Simulation summary

We ran GGA-PBEsol on CuAl<sub>3</sub> (space group No. 12) (uniaxial strain ∥ [100]: -1.2%) and found that its mean atomic volume is 14.7 Å³/atom. When Hf<sub>2</sub>AgCd (space group No. 99) (+3% isotropic strain within the (001) plane) is calculated with PW91, the mean atomic volume is 21.2 Å³/atom. We ran SevenNet-0 (machine-learned potential) on HfZr<sub>2</sub>NbO<sub>8</sub> (space group No. 115) and found that its mean atomic volume is 11.4 Å³/atom. We ran GGA-PBEsol on Fe<sub>2</sub>CoMn (space group No. 123) and found that its mean atomic volume is 9.9 Å³/atom. We ran PET-OMat-S (machine-learned potential) on Hf2Ti3N5 (space group I4/mmm) and found that its mean atomic volume is 10.6 Å³/atom. When NaBiO<sub>2</sub> (space group No. 99) is calculated with optB88-vdW, the mean atomic volume is 15.6 Å³/atom. Experiment gives NaBiO2 (C2/c) a volume of 15.60 Å³/atom (diffraction). We ran WC on NaAgSe (space group Pmmm) (at 15 GPa) and found that its mean atomic volume is 21.5 Å³/atom. When HfTe2 (space group P-3m1) is calculated with DFT-LDA, the mean atomic volume is 27.5 Å³/atom. We ran GGA-PBE on RhCo (space group No. 74) and found that its mean atomic volume is 12.7 Å³/atom. We ran GGA-PBE on palladium diantimonide (space group No. 205) and found that its mean atomic volume is 23.5 Å³/atom. Experiment gives PdSb2 (Pa-3) a volume of 22.45 Å³/atom (diffraction). When GaIn<sub>2</sub>AsSb<sub>2</sub> (space group No. 156) is calculated with MACE-MPA-0 (machine-learned potential), the mean atomic volume is 31.9 Å³/atom. We ran EAM (force field) on Fe2CoNi (space group P2/m) and found that its mean atomic volume is 11.4 Å³/atom. We ran GGA-PBEsol on tetragonal pentatantalum trisilicide and found that its mean atomic volume is 15.7 Å³/atom. In the lab, it shows a volume of 15.76 Å³/atom (diffraction). We ran r²SCAN+D3(BJ) on MgSn<sub>5</sub>O<sub>6</sub> (space group No. 8) and found that its mean atomic volume is 17.0 Å³/atom. When Cu3Au-type HfRh<sub>3</sub> (at a pressure of 8 GPa) is calculated with SCAN, the mean atomic volume is 14.2 Å³/atom. In the lab, HfRh3 (Pm-3m) at ambient pressure shows a volume of 14.96 Å³/atom (diffraction). When Sn<sub>3</sub>PbS<sub>4</sub> (space group No. 221) is calculated with GGA-PBEsol, the mean atomic volume is 24.2 Å³/atom. When TiNbN2 (space group P4/mmm) is calculated with GGA-PBE, the mean atomic volume is 10.3 Å³/atom. We ran PET-OMat-S (machine-learned potential) on ordered PbSi<sub>0.5</sub>Ge<sub>1.5</sub> (space group No. 156) (+1% isotropic strain within the (0001) plane) and found that its mean atomic volume is 29.8 Å³/atom. When LiAlZr₂O₆ (space group #25) is calculated with SevenNet-l3i5 (machine-learned potential), the mean atomic volume is 13.3 Å³/atom. When MoTiS4 (space group P-3m1) is calculated with PBE+D3(BJ), the mean atomic volume is 17.7 Å³/atom. When TaCoNiSi<sub>2</sub> (space group No. 119) is calculated with SevenNet-0 (machine-learned potential) (remark: doubtful: it relaxed to a cell whose proportions differ from the given one's by over 8%), the mean atomic volume is 12.9 Å³/atom. We ran GGA-PBE on CrCoAs (space group P-62m) (remark: not the ground state) and found that its mean atomic volume is 13.0 Å³/atom. We ran optB88-vdW on ScAuTi<sub>2</sub>O<sub>6</sub> (space group No. 121) and found that its mean atomic volume is 11.1 Å³/atom. When SnSi<sub>2</sub>O<sub>6</sub> (space group No. 21) (+0.8% isotropic strain within the (001) plane) is calculated with GGA-PBEsol, the mean atomic volume is 16.3 Å³/atom. When GdLaRu4Si4 (space group Cmmm) (-0.5% biaxial strain in the (010) plane) is calculated with GGA-PBEsol, the mean atomic volume is 16.8 Å³/atom. We ran r²SCAN on YVO<sub>3</sub> (space group No. 221) (remark: not the ground state; doubtful) and found that its mean atomic volume is 11.2 Å³/atom. Experiment gives YVO3 (Pnma) a volume of 11.14 Å³/atom (diffraction). When Sn3Si5 (space group C2/c) (-2.4% uniaxial strain along [100]) is calculated with PET-OMat-S (machine-learned potential), the mean atomic volume is 25.3 Å³/atom. When K<sub>6</sub>CdCl<sub>8</sub> (space group No. 225) is calculated with GGA-PBE, the mean atomic volume is 33.2 Å³/atom. When NbTi<sub>3</sub>Si<sub>2</sub>Ge<sub>2</sub> (space group No. 6) (+3% isotropic strain within the (001) plane) is calculated with PET-MAD-S 1.6 (machine-learned potential), the mean atomic volume is 16.3 Å³/atom. We ran GGA-PBEsol on Na<sub>3</sub>Fe<sub>3</sub>PtO<sub>8</sub> (space group No. 166) (remark: not the ground state; doubtful: the cells may be in different spin or electronic states, so their differences needn't come from the stated change) and found that its mean atomic volume is 11.4 Å³/atom. We ran GGA-PBEsol on ordered Nb<sub>0.5</sub>Ta<sub>0.5</sub> (space group No. 65) and found that its mean atomic volume is 17.6 Å³/atom. We ran GGA-PBE on α-molybdenum disilicide (+1.5% isotropic strain within the (110) plane) and found that its mean atomic volume is 13.9 Å³/atom. As measured, unstrained MoSi2 (I4/mmm) has a volume of 13.42 Å³/atom (diffraction).